Crystal & Space group & Case & Theory & Remark & Result & measured \\
\hline
TiTaNbC$_{3}$ & P$\bar{3}$m1, No. 164 & P$\bar{3}$m1 ordering, 33% unlike pairs & DFT-PBEsol & - & D$_{calc}$ 9.314 g/cc; average nearest-neighbor distance 2.189 Å; cell parameter a 3.113 Å; c-axis length 15.20 Å & - \\
Pd2CuIn & P-6m2 & - & DFT-PBEsol & - & D$_{calc}$ 9.309 g/cc; average nearest-neighbor distance 2.572 Å; cell parameter a 3.755 Å; c-axis length 5.715 Å; average distance from the In site to its 6 nearest neighbors 2.650 Å & - \\
Ag$_{3}$Zn & Pm$\bar{3}$m, No. 221 & - & DFT-PBEsol & without LO-TO splitting & highest-frequency Γ mode without LO–TO splitting 179 cm-1 & - \\
Cs$_{3}$BrI$_{2}$ & P4/mmm, No. 123 & - & GW (G₀W₀@PBE) & - & calculated smallest direct gap 6.046 eV & - \\
ordered W$_{0.8}$Mo$_{0.2}$C & Cm, No. 8 & at 20 GPa & DFT-r2SCAN & - & cell parameter a 7.488 Å; b 2.867 Å; c-axis length 9.759 Å; D$_{calc}$ 14.84 g/cc; average nearest-neighbor distance 2.166 Å; minimum first-shell coordination distance d$_{min}$ of C 2.161 Å & - \\
Ba$_{2}$NiCdC$_{6}$ & Fm$\bar{3}$m, No. 225 & - & MACE-MPA-0 (machine-learned potential) & - & E$_{form}$ 1.86 eV per atom & - \\
TaGaSi & P3$_{2}$12, No. 153 & - & DFT-PBEsol & - & D$_{calc}$ 10.12 g/cc; average nearest-neighbor distance 2.632 Å; cell parameter a 4.863 Å; c-axis length 6.698 Å; average distance from the Ga site to its 10 nearest neighbors 2.743 Å & - \\
TiSi & Cmmm, No. 65 & [001] axis strained uniaxially by -1.6% & DFT (LDA) & - & mean density of states in a window of roughly ±0.2 eV centred on E$_{F}$ 0.561 states/eV per atom; uniaxial normal stress (compression negative) -3.005 GPa & - \\
magnesite (MgCO$_{3}$) & R$\bar{3}$c, No. 167 & (11$\bar{2}$0) biaxial strain, ε = +3% & DFT-PBE & - & strain perpendicular to the (11$\bar{2}$0) plane -1.469 % & - \\
Nb$_{5}$N$_{6}$ & P6$_{3}$/mcm, No. 193 & - & DFT-r2SCAN & doubtful & mean density of states in a window of roughly ±0.4 eV centred on E$_{F}$ 0.283 states/eV per atom & - \\
LiAlH$_{4}$ & P$\bar{4}$3m, No. 215 & (110) biaxial strain, ε = -0.75% & HSE06@PBE & - & calculated band gap E$_{g}$ 4.92 eV & - \\
NiTi2S2Se2 & Cm & -2% uniaxial strain along [100] & DFT-PBEsol & - & calculated band gap E$_{g}$ 0.00 eV & - \\
ScTlS$_{2}$ & P6$_{3}$/mmc, No. 194 & biaxially strained by +2% in the (10$\bar{1}$0) plane, cell otherwise fixed & DFT-r2SCAN & - & total energy per atom referenced to zero strain 7.460 meV/atom; average in-plane normal stress (+ tensile, − compressive) 2.459 GPa & - \\
Sr$_{3}$P$_{2}$As$_{4}$Cl$_{4}$ & P3m1, No. 156 & - & rev-vdW-DF2 & - & D$_{calc}$ 3.856 g/cc; average nearest-neighbor distance 2.559 Å; cell parameter a 6.213 Å; c-axis length 9.872 Å; average distance from the Sr site to its first coordination shell 2.999 Å & - \\
ordered Hf$_{0.5}$Zr$_{0.5}$N & P4/mmm, No. 123 & at 6 GPa & RPBE & - & cell volume per atom 11.8 Å3/atom & - \\
TiCr$_{3}$O$_{6}$ & R3, No. 146 & - & PET-OMat-S (machine-learned potential) & - & VRH shear modulus G 89.09 GPa; E$_{VRH}$ 226.6 GPa; C$_{11}$ 290.4 GPa; C$_{12}$ 116.8 GPa; C$_{13}$ 109.5 GPa; C$_{33}$ 243.5 GPa & - \\
C$_{7}$Si$_{5}$ & C2, No. 5 & - & DFT-PBEsol & - & cell volume per atom 9.7 Å3/atom & - \\
CoNiGeSi & P2$_{1}$, No. 4 & (010) biaxial strain, ε = -1% & DFT-PBE & - & cell parameter a 4.530 Å; b 4.602 Å; c-axis length 4.539 Å; D$_{calc}$ 7.664 g/cc; average nearest-neighbor distance 2.364 Å; minimum first-shell coordination distance d$_{min}$ of Si 2.346 Å & - \\
ordered Mo$_{0.75}$W$_{0.25}$S$_{2}$ & Imm2, No. 44 & - & PBE+D3(BJ) & - & E$_{form}$ -0.99 eV per atom & - \\
SrCaTa$_{2}$O$_{6}$ & I$\bar{4}$2m, No. 121 & (110) biaxial strain, ε = +3% & DFT-PBEsol & - & strain perpendicular to the (110) plane -1.167 % & - \\
CuAl$_{2}$ & I4/mmm, No. 139 & (001) biaxial strain, ε = +2.4% & EAM (force field) & - & cell volume per atom 13.6 Å3/atom & unstrained CuAl2 (I4/mcm): volume = 14.96 Å³/atom (diffraction) \\
wurtzite InN & - & [0001] axis strained uniaxially by +1.6% & HSEsol & - & calculated smallest direct gap 0.601 eV & unstrained InN (P63mc): band gap = 0.7 eV (approximate) \\
tetragonal RuHfSr2O6 & P4/mmm, No. 123 & - & MS2 & - & mean density of states in a window of roughly ±0.2 eV centred on E$_{F}$ 0.458 states/eV per atom & - \\
SnBiSbTe4 & - & sheet, +3% uniaxial strain in its plane, at right angles to a shortest lattice vector, other dimensions held & DFT (LDA) & - & ionization potential 5.33 eV & - \\
Si$_{7}$C$_{9}$ & Pmm2, No. 25 & - & rVV10 & - & lowest q = 0 optical phonon frequency ν$_{opt}$ (minus sign if imaginary) -233.6 cm-1 & - \\
WMoSe3Te & - & sheet, +1.5% uniaxial strain along a shortest lattice vector & rev-vdW-DF2 & doubtful & conduction band minimum below the vacuum level 4.18 eV & - \\
InAlO3 & R3c & - & DFT-PBE & - & θ$_{D}$ from the mean sound velocity 599.9 K & - \\
ordered Sn$_{0.25}$Ge$_{0.75}$ & P$\bar{4}$m2, No. 115 & (100) biaxial strain, ε = +1% & DFT-PBE & - & calculated band gap E$_{g}$ 0.00 eV & - \\
HfTaSi$_{4}$ & F222, No. 22 & - & optB86b-vdW & - & mean density of states in a window of roughly ±0.2 eV centred on E$_{F}$ 0.229 states/eV per atom & - \\
CdZnW$_{2}$O$_{8}$ & P2, No. 3 & - & DFT-PBEsol & - & average distance from the Cd site to its 6 nearest neighbors 2.248 Å & - \\
CsICl$_{2}$ & R$\bar{3}$m, No. 166 & - & PBE+D3 & - & lowest q = 0 optical phonon frequency ν$_{opt}$ (minus sign if imaginary) 49.55 cm-1 & - \\
normal spinel Mg$_{2}$TiO$_{4}$ & Fd$\bar{3}$m, No. 227 & - & DFT-PBE & - & static k value 10.3 & static permittivity = 16 (ceramic) \\